Simulation summary

As measured, BiKSe2 (R-3m) has a = 4.264, c = 23.029 Å (298 K, diffraction).
Q: What does PBE give for beta-BiKSe₂?
A: The lattice parameter a is 4.319 Å and the cell parameter along the c axis is 23.302 Å.

Measurements on Mg2Ge (Fm-3m) find a = 6.393 Å (300 K).
Q: What does HSEsol give for antifluorite Mg₂Ge (Fm3̄m, no. 225)?
A: The lattice parameter a is 6.341 Å.

As measured, CoSc2 (I4/mcm) has a = 6.375, c = 5.616 Å (CuAl2 type).
Task: estimate the optB86b-vdW result for CoSc₂ (I4/mcm, no. 140).
Answer: lattice parameter a 6.233 Å and cell parameter along the c axis 5.584 Å

As measured, TlGaTe2 (I4/mcm) has a = 8.429 Å.
Task: estimate the SCAN result for TlGaTe2 (I4/mcm).
Answer: lattice parameter a 8.536 Å and cell parameter along the c axis 6.871 Å

In experiments on RbSb (P212121), a = 7.197, b = 7.315, c = 12.815 Å (diffraction, on the paper's own axes).
Q: What does BEEF-vdW give for RbSb (P212121)?
A: The lattice parameter a is 7.419 Å, the b is 7.552 Å and the cell parameter along the c axis is 13.164 Å.

Q: What does RPBE give for beta-UO₃ (remark: it relaxed far from the starting structure)?
A: The lattice parameter a is 4.370 Å, the b is 14.650 Å, the cell parameter along the c axis is 11.262 Å and the ∠(a, c) is 84.12 °.

In experiments on MnP4 (P-1), a = 5.861, b = 5.104, c = 5.836 Å (diffraction, on the paper's own axes).
Q: What does RPBE give for 2-MnP₄?
A: The lattice parameter a is 5.141 Å, the b is 5.874 Å, the cell parameter along the c axis is 5.903 Å, the lattice angle α is 107.29 °, the ∠(a, c) is 115.82 ° and the angle between the a and b axes is 93.71 °.

Task: estimate the r2SCAN result for W₅B₂₁ (P6₃/m, no. 176).
Answer: lattice parameter a 8.969 Å and cell parameter along the c axis 6.346 Å

In the lab, Bi2Ca (Cmcm) shows a = 4.696, b = 17.081, c = 4.611 Å (orthorhombic ZrSi2 type, 300 K, powder XRD, on the paper's own axes).
Task: estimate the HSE06 result for Bi₂Ca (Cmcm, no. 63).
Answer: lattice parameter a 4.783 Å, b 17.137 Å and cell parameter along the c axis 4.527 Å

Measurements on Tl2O (R-3m) find a = 3.516, c = 37.84 Å (anti-CdI2 polytype, rhombohedral).
Q: What does RPBE give for Tl₂O (R3̄m, no. 166) (remark: it relaxed far from the starting structure)?
A: The lattice parameter a is 3.716 Å and the cell parameter along the c axis is 53.372 Å.

As measured, V2CuS4 (Fd-3m) has a = 9.824 Å (spinel).
Task: estimate the r2SCAN+D4 result for thiospinel V₂CuS₄.
Answer: lattice parameter a 9.821 Å

Experimentally, TiB2 (P6/mmm) has a = 3.028 Å (hexagonal).
Q: What does LDA give for AlB2-type TiB₂?
A: The lattice parameter a is 2.994 Å and the cell parameter along the c axis is 3.159 Å.

In experiments on AgSc (Pm-3m), a = 3.412 Å (diffraction).
Q: What does MS2 give for B2 AgSc (Pm3̄m, no. 221)?
A: The lattice parameter a is 3.404 Å.

Measurements on NiPS3 (C2/m) find a = 5.808, b = 10.095, c = 6.63 Å (powder X-ray diffraction, on the paper's own axes).
Task: estimate the PBE0 result for NiPS3 (C2/m).
Answer: lattice parameter a 5.848 Å, b 10.129 Å, cell parameter along the c axis 7.527 Å and ∠(a, c) 105.89 °

Experiment gives HgTe (F-43m) a = 6.453 Å.
Task: estimate the vdW-DF3-opt2 result for HgTe (F-43m).
Answer: lattice parameter a 6.577 Å

When YbSe (Fm-3m) is measured, a = 5.93 Å.
Q: What does BLYP give for NaCl-type YbSe?
A: The lattice parameter a is 5.998 Å.